Formula; Symmetry; System; Functional; Remark; Cell volume per atom [A^3/atom]; expt.
ordered Zr0.5Ti0.5O2; P2_1/m; -; DFT-PBEsol; -; 11; -
silver copper fluoride AgCuF4; P2_1/c; -; PBEsol+D3; doubtful: it relaxed to a cell whose proportions differ from the given one's by over 8%; 11; -
W2GeSiO8; I-4; -; SevenNet-l3i5 (machine-learned potential); -; 10; -
cubic GeTe; Fm-3m; -; DFT-PBE; -; 27; volume 27.16 Å³/atom (diffraction)
ZnSiO3; Imm2; -3% uniaxial strain along [010]; rigid-ion Morse (force field); -; 9; unstrained ZnSiO3 (C2/c): volume 11.05 Å³/atom (diffraction)
SnMg4SiO8; F-43m; -; DFT-PBE; -; 11; -
SiO2; P1; -0.5% biaxial strain in the (001) plane; non-SCC DFTB (tight binding); -; 16; unstrained SiO2 (P1): volume 14.74 Å³/atom (diffraction)
Mg8Gd3CuZn6 intermetallic; P-62m; -; PBE+U; -; 20; -